Computed values

| Formula | Space group | Case | Theory | Remark | Total (electronic + ionic) dielectric constant | expt. |
|---|---|---|---|---|---|---|
| Mg7O8Zn | #10 | +3% equibiaxial strain in (010) | GGA-PBE | - | 15.3 | - |
| SnSiO4 | Cmmm | +1% uniaxial strain along [001] | GGA-PBE | - | 14.8 | - |
| AlGaO3 | R3c | - | r2SCAN meta-GGA | - | 12.0 | - |
| Ba2H3NO6 | #189 | +2.4% equibiaxial strain in (0001) | GGA-PBEsol | - | 11.5 | - |
| Cs2HgSe2 | #55 | - | GGA-PBEsol | - | 7.5 | - |
| cubic perovskite CsF3Hg | - | - | GGA-PBE | - | 14.9 | - |
| CdMgSSe | #156 | -1.6% equibiaxial strain in (10-10) | GGA-PBE | - | 8.6 | - |
| AlGaP2 | #115 | -0.8% equibiaxial strain in (100) | GGA-PBEsol | - | 11.5 | - |
| AlN5Sc4 | #12 | - | r2SCAN+D3(BJ)-ATM | - | 43.5 | - |
| MgO2Zn | #160 | +1.2% equibiaxial strain in (0001) | r2SCAN meta-GGA | - | 7.3 | - |
| Cu2GaInO4 | #164 | - | GGA-PBEsol | doubtful | 10.1 | - |
| titania | #180 | - | r2SCAN meta-GGA | - | 7.8 | TiO2 (rutile, P42/mnm): static permittivity = 173 (single crystal, along the principal crystal axis) |
| Ge3SiO8 | P2 | +1.5% uniaxial strain along [100] | GGA-PBE | - | 14.8 | - |
| alpha′-gallium sesquisulfide | #9 | - | GGA-PBEsol | - | 10.4 | Ga2S3 (γ, F-43m): static permittivity = 7.5 (298 K, infrared reflectivity) |
| CLi | #71 | -2.4% equibiaxial strain in (001) | GGA-PBEsol | - | 5.9 | - |
| Sc2GaAlN4 | P4/mmm | - | GGA-PBEsol | doubtful | 92.4 | - |
| tetragonal yttrium oxychloride | - | - | r2SCAN meta-GGA | - | 16.2 | - |
| AlBNP | #160 | +1% equibiaxial strain in (0001) | GGA-PBEsol | - | 10.0 | - |
| aluminum nitride | #216 | -0.8% equibiaxial strain in (001) | GGA-PBEsol | - | 8.4 | AlN (F-43m): static permittivity = 8.07 (film, from the ellipsometric dielectric function) |
| lead titanium oxide | #160 | - | GGA-PBEsol | - | 218.8 | PbTiO3 (phase not stated): static permittivity = 200 (approximate, ceramic with PbTiO3 main phase) |
| ZnGaPS | R3m | - | GGA-PBEsol | - | 10.9 | - |
| CdMgTe2 | #156 | - | DFT-LDA | doubtful | 9.3 | - |
| O6Sr2TiZr | #87 | uniaxially strained by +1% along [001], zero transverse strain | GGA-PBEsol | - | 87.7 | - |
| AsHLi4 | #88 | - | r2SCAN+D3(BJ)-ATM | - | 20.3 | - |
| AlGa2In3P6 | #157 | -2% equibiaxial strain in (0001) | GGA-PBEsol | doubtful | 12.4 | - |
| CaF2 | Fm-3m | - | DFT-LDA | - | 7.3 | static permittivity = 6.85 (at audio frequency) |
| Al4PAs3 | P-4m2 | - | GGA-PBEsol | - | 11.3 | - |
| rock-salt lithium chloride | - | - | GGA-PBEsol | - | 11.4 | static permittivity = 11.05 (static) |
| Ba3SeTe2 | #187 | - | GGA-PBEsol | - | 13.1 | - |
| wurtzite aluminum antimonide | #186 | +1% equibiaxial strain in (11-20) | GGA-PBEsol | doubtful | 13.2 | unstrained AlSb (zincblende, F-43m): static permittivity = 11 |
| RbLaS2 | R-3m | +0.8% uniaxial strain along [0001] | GGA-PBEsol | - | 12.7 | - |
| Mg6S3SeTe2 | #157 | - | GGA-PBE | - | 7.8 | - |